Simulation summary

AlO4Sb (space group P3121), +3% (0001) biaxial strain by HSE06@PBE -> calculated lowest direct band-gap energy E_dir 4.480 eV
S8Se2Sn4Ti (space group P3m1) by rev-vdW-DF2 -> calculated lowest direct band-gap energy E_dir 0.222 eV
Zn4Se2STe (space group Pm), +0.75% biaxial strain in the (010) plane by PBE+D4 -> calculated lowest direct band-gap energy E_dir 0.720 eV
ordered BaZr0.5Ti0.5O3 (space group Fm-3m) by DFT-r2SCAN -> calculated lowest direct band-gap energy E_dir 2.916 eV
ordered Sn0.75Si0.25C (space group P-43m) by GLLB-SC -> calculated lowest direct band-gap energy E_dir 2.415 eV
ordered MgSn0.5Si0.5P2 (space group I-4) by PBE0 -> calculated lowest direct band-gap energy E_dir 3.007 eV
Ti3SiO8 (space group P2/m), -3.6% biaxial strain in the (001) plane by HSE03 -> calculated lowest direct band-gap energy E_dir 2.968 eV
GeO3Sn (space group Amm2) by DFT-HSE06 -> calculated lowest direct band-gap energy E_dir 3.855 eV
orthorhombic GeN2Zn by PBE0@PBE -> calculated lowest direct band-gap energy E_dir 3.681 eV; vs expt.: band gap 3.4 eV (photoluminescence)
Li7O6Ta (space group R3), +0.5% (0001) biaxial strain by DFT-PBE -> calculated lowest direct band-gap energy E_dir 4.655 eV
AlYO3 (space group P3m1), at 6 GPa by HSE06@PBE -> calculated lowest direct band-gap energy E_dir 5.195 eV
ordered AlP0.25Sb0.25As0.5 (space group I-4) by RPBE -> calculated lowest direct band-gap energy E_dir 1.216 eV
wurtzite AlSb by r2SCAN+D3(BJ) -> calculated lowest direct band-gap energy E_dir 1.328 eV; vs expt.: AlSb (F-43m): smallest direct gap 2.15 eV
c-Si by DFT-HSE06 -> calculated lowest direct band-gap energy E_dir 3.320 eV; vs expt.: smallest direct gap 3.43 eV (0 K, at zone centre)
CuI, two-dimensional structure by DFT-HSE06 -> calculated lowest direct band-gap energy E_dir 3.439 eV
ordered Sn0.75Ge0.25O (space group Cm), under an applied pressure of 4 GPa by HSE06@PBE -> calculated lowest direct band-gap energy E_dir 2.269 eV
ordered Mg0.5Cd0.5S (space group P3m1), under an applied pressure of 8 GPa by DFT-PBE -> calculated lowest direct band-gap energy E_dir 2.405 eV
cubic perovskite PbSnO3 (space group Pm-3m) by GW (G0W0@PBE) -> calculated lowest direct band-gap energy E_dir 3.716 eV; vs expt.: PbSnO3 (Fd-3m): band gap 2.8 eV (powder, UV-vis diffuse reflectance)
CdCl2 (space group P42/nmc) by GW (G0W0@PBE) -> calculated lowest direct band-gap energy E_dir 4.685 eV; vs expt.: CdCl2 (R-3m): band gap 6.4 eV (single crystal, near-normal-incidence reflectance)
cinnabar-type HgSe, +2.25% (0001) biaxial strain by HSEsol -> calculated lowest direct band-gap energy E_dir 1.371 eV; vs expt.: unstrained HgSe (F-43m): band gap 0.0 eV (zero-gap material)
IMgPZn, two-dimensional structure by DFT (LDA) -> calculated lowest direct band-gap energy E_dir 0.986 eV
RbLiSe2 (space group P63/mmc), on the lattice of KLiSe2 by HSE06@PBE -> calculated lowest direct band-gap energy E_dir 1.809 eV
LuO3Y (space group P3m1), fixed LaYO3 cell by revPBE -> calculated lowest direct band-gap energy E_dir 3.528 eV
AlNbO6Sr2 (space group P4/mmm), -0.8% (001) biaxial strain by PBE0@PBE -> calculated lowest direct band-gap energy E_dir 3.803 eV
Sn2AlTaO6 (space group P4/mmm) by HSE06@PBE -> calculated lowest direct band-gap energy E_dir 2.221 eV
ordered In0.5Ga0.5S0.25Se0.75 (space group P3m1), +2% (0001) biaxial strain by PBE0@PBE (remark: doubtful: the step to a band edge, which was taken from another method's bands, may not hold here) -> calculated lowest direct band-gap energy E_dir 0.891 eV
HfO4Si (space group P-3m1) by HSE06@PBE -> calculated lowest direct band-gap energy E_dir 5.465 eV
stannite CdCu2Se4Sn, under an applied pressure of 4 GPa by DFT-r2SCAN (remark: doubtful: the gap is so narrow that the bands may be crossed or inverted) -> calculated lowest direct band-gap energy E_dir 0.064 eV; vs expt.: CdCu2Se4Sn (tetragonal, I-42m) at ambient pressure: band gap 0.96 eV
MgZnBr4 (space group P2/m), on the lattice of MgZnCl4 by PBEsol+D3 -> calculated lowest direct band-gap energy E_dir 3.895 eV
ordered Ba0.5Sr0.5TiO3 (space group Cm), +3% [100]/[010] shear strain by DFT-PBEsol -> calculated lowest direct band-gap energy E_dir 2.385 eV; vs expt.: Ba0.5Sr0.5TiO3 (alloy, Pm-3m): smallest direct gap 3.96 eV (film, optical transmittance)
Mg3PH3 (space group Pm-3m) by HSE06@PBE -> calculated lowest direct band-gap energy E_dir 3.511 eV
TiSi2O6 (space group C2), -2.4% biaxial strain in the (001) plane by DFT-PBEsol -> calculated lowest direct band-gap energy E_dir 4.454 eV